[PET-OMat-S (machine-learned potential)] Cu2WTi (space group P4/mmm, no. 123): c44 = 99.96 GPa, Poisson's ratio from the Hill-averaged bulk and shear moduli = 0.344, longitudinal sound speed in the polycrystalline material = 4.820 km s⁻¹, S-wave velocity of the polycrystalline material = 2.354 km s⁻¹, θD from the mean sound velocity = 326.0 K
[DFT (r2SCAN)] ordered InP0.5As0.5 (space group R3m, no. 160): ΔHf = -0.38 eV/atom
[DFT (PBEsol)] PdCo6 (space group C2/m, no. 12), -3% isotropic strain within the (100) plane: unit-cell edge length a = 8.146 Å, unit-cell parameter b = 3.430 Å, c-axis length = 5.424 Å, mass per unit volume = 10.15 g cm⁻³, average distance from each atom to its closest neighbor = 2.379 Å, minimum first-shell coordination distance d_min of Pd = 2.488 Å
[DFT (r2SCAN)] Mo3NbSi3Ge (space group Pm, no. 6) (remark: doubtful: it includes the strain energy of another functional's geometry): ΔHf = -0.21 eV/atom
[DFT (PBEsol)] Pd3Rb2Se4 (space group Fddd, no. 70), +0.75% isotropic strain within the (001) plane: theoretical energy gap = 0.89 eV
[PET-MAD-S 1.6 (machine-learned potential)] TiMo3CN3 (space group P3m1) (remark: without LO-TO splitting): highest optical phonon frequency at Γ = 611 cm-1
[optB88-vdW] SbScSe2Te (space group R3m) (remark: doubtful: it includes the strain energy of another functional's geometry): ΔHf = -0.82 eV/atom
[SevenNet-l3i5 (machine-learned potential)] SnSi11 (space group Cm, no. 8), +3% isotropic strain within the (001) plane: V/N = 22.2 Å³ per atom
[DFT (PBEsol)] wurtzite InP: theoretical Eg^dir = 0.659 eV [expt.: InP (P63mc): band gap 1.42 eV (nanostructure, 300 K, photoluminescence)]
[DFT (PBE)] RuScP (space group P-62m, no. 189), -1% isotropic strain within the (0001) plane: density of states within about 0.2 eV of the Fermi energy = 0.330 states/eV per atom, strain energy per atom = 3.300 meV per atom, mean in-plane stress σ∥ (positive = tensile) = -3.399 GPa
[HSE06@PBE] PbZnCl6, nanosheet: theoretical energy gap = 3.02 eV
[DFT (PBE)] SnSi2O6 (space group C2, no. 5), using the TiSi2O6 cell parameters: harmonic average of the effective mass of holes over crystal directions = 2.885 m_e
[DFT (PBEsol)] CuCoAl2 (space group P4/mmm, no. 123), +0.8% [110] uniaxial strain: density of states within about 0.2 eV of the Fermi energy = 0.499 states/eV per atom, average Fermi velocity = 4.355 10⁵ m/s, strain energy per atom = 0.479 meV per atom, uniaxial stress (+ tensile, − compressive) = 1.502 GPa
[DFT (r2SCAN)] AlPO4 (space group I-4, no. 82): unit-cell edge length a = 4.997 Å, c-axis length = 7.385 Å, mass per unit volume = 2.196 g cm⁻³, average distance from each atom to its closest neighbor = 1.562 Å, minimum first-shell coordination distance d_min of P = 1.527 Å, maximum distance from P to its first-shell neighbors = 1.527 Å [expt.: a = 4.85, c = 6.6 Å (diffraction); AlPO4 (berlinite, P3121): density 2.57 g/cm³]
[DFT (r2SCAN)] pyrite-type PdAs2 (remark: without LO-TO splitting): highest optical phonon frequency at Γ = 266 cm-1
[r2SCAN+rVV10] famatinite Cu3SbS4, +1.5% isotropic strain within the (001) plane: theoretical energy gap = 0.00 eV [expt.: unstrained Cu3SbS4 (famatinite, I-42m): band gap 0.74 eV (298 K)]
[DFT (PBE)] Cr4FeMgO8 (space group Imm2, no. 44), -1.5% [100] uniaxial strain: net magnetic moment μ = 0.29 μ_B/atom
[HSE06@PBE] HfSi3O8 (space group C2/m, no. 12): theoretical Eg^dir = 5.513 eV
[DFT (PBEsol)] CrBe12 (space group I4/mmm, no. 139), using the Be12Ta cell parameters: net magnetic moment μ = 0.12 μ_B/atom [expt.: unstrained CrBe12 (Mn12Th type, I4/mmm): saturation moment per atom 0.023 μB]
[HSE06@PBE] AlGaIn2O6 (space group P-6m2, no. 187): theoretical energy gap = 3.20 eV
[DFT (PBE)] Sc4YN5 (space group I4/mmm), -0.5% uniaxial strain along [001]: density of states within about 0.2 eV of the Fermi energy = 0.022 states/eV per atom, strain energy per atom = 0.318 meV per atom, uniaxial stress (+ tensile, − compressive) = -1.710 GPa
[DFT (r2SCAN)] Cu4Ag (space group C2/m, no. 12): minimum first-shell coordination distance d_min of Ag = 2.630 Å, maximum distance from Ag to its first-shell neighbors = 2.682 Å
[DFT (PBEsol)] NaLaTi2O6 (space group P4/mmm) (remark: without LO-TO splitting): highest optical phonon frequency at Γ = 774 cm-1
[DFT (LDA)] Au5HCl4 (space group I4/mmm, no. 139) (remark: doubtful: it relaxed to a cell whose proportions differ from the given one's by over 8%): lowest ω_opt(Γ) (< 0 if imaginary) = -423.9 cm-1